{"compound": "Ag3BS3", "space_group": "C2/c", "method": "r2SCAN", "volume [Å³ per atom]": 19.5}
{"compound": "PrAlGe", "space_group": "I41md", "method": "r2SCAN", "volume [Å³ per atom]": 22.7, "observed": "volume 22.07 Å³/atom (diffraction)"}